{"compound": "tetragonal Y-Ni-Pt-Ga compound Y2Ni3PtGa4", "space_group": "P-4m2", "method": "r²SCAN", "cell volume per atom [A^3/atom]": 16.4}
{"compound": "monoclinic Ag-Zn-Ga compound Ag6ZnGa2", "space_group": "C2/m", "method": "r²SCAN", "cell volume per atom [A^3/atom]": 16.6}
{"compound": "monoclinic Mg-Au-Ga-Bi compound MgAu7Ga2Bi2", "space_group": "C2/m", "method": "r²SCAN", "cell volume per atom [A^3/atom]": 21.0}
{"compound": "Ca3Rh2As4", "space_group": "C2/m", "method": "r²SCAN", "cell volume per atom [A^3/atom]": 20.8}
{"compound": "orthorhombic iron tungsten oxide (Fe2WO6)", "space_group": "Pnnm", "method": "r²SCAN+U", "cell volume per atom [A^3/atom]": 11.3, "measured": "Fe2WO6 (Pbcn): volume = 10.59 Å³/atom (diffraction)"}
{"compound": "tetragonal rubidium copper bromide (Rb2CuBr7)", "space_group": "I4/mmm", "method": "r²SCAN+rVV10", "cell volume per atom [A^3/atom]": 32.7}
{"compound": "hexagonal chromium zinc gallium nitride (Cr4ZnGaN2)", "space_group": "P-6m2", "method": "r²SCAN", "cell volume per atom [A^3/atom]": 11.6}
{"compound": "triclinic C16H28MnN10O10", "space_group": "P-1", "method": "r²SCAN+rVV10", "cell volume per atom [A^3/atom]": 9.0}